Calculated properties

Calculations on a substitutional tin impurity at the titanium site (SnTi) (site 2 of 2) in D024 TiPt₃ (1/8 substitution) with r²SCAN yield a lattice constant a of 5.569 Å, a lattice constant c of 9.075 Å, a mean distance from the doped site to its 12 nearest neighbours of 2.821 Å and a change in volume per atom of 1.060 %. Calculations on Sc₇NiBr₁₂ in #148 with r²SCAN yield a lattice constant a of 13.93 Å and a lattice constant c of 9.517 Å. Calculations on a substitutional titanium impurity at the hafnium site (TiHf) in Hf₄AlP in #97 (1/16 substitution) with r²SCAN yield a lattice constant a of 6.565 Å, a lattice constant c of 5.172 Å, a mean distance from the doped site to its 15 nearest neighbours of 3.155 Å and a change in volume per atom of -0.943 %. With HSE06, we obtain for Zr substituting for Sc in a sheet of ScOBr (1 in 8) a lattice constant a of 3.565 Å, a lattice constant b of 3.976 Å, a height between the outermost atoms of 5.870 Å, a mean distance from the doped site to its 4 nearest neighbours of 2.195 Å and a change in area per atom of 1.037 %. With r²SCAN, we obtain for Ag substituting for Si in C40 CrSi2 in P6222 (1 in 18) a lattice constant a of 4.427 Å, a lattice constant c of 6.299 Å, a mean distance from the doped site to its 10 nearest neighbours of 2.571 Å and a change in volume per atom of 2.545 %. With r²SCAN, we obtain for lithium ozonide in #44 a lattice constant a of 2.727 Å, a lattice constant b of 4.978 Å, a lattice constant c of 5.489 Å, a density of 2.449 g/cm³, a mean distance to the nearest neighbour of 1.531 Å and a shortest distance between two atoms of 1.339 Å. In experiments on it, a = 3.053, b = 4.931, c = 5.197 Å (diffraction, on the paper's own axes). With r²SCAN, we obtain for substitutional hafnium (HfCo) in hcp cobalt metal (1/36 substitution) a lattice constant a of 2.491 Å, a lattice constant c of 4.060 Å, a mean distance from the doped site to its 12 nearest neighbours of 2.595 Å and a change in volume per atom of 3.095 %. Calculations on Hf6MnAs2 in P-62m with r²SCAN yield a lattice constant a of 7.370 Å and a lattice constant c of 3.641 Å.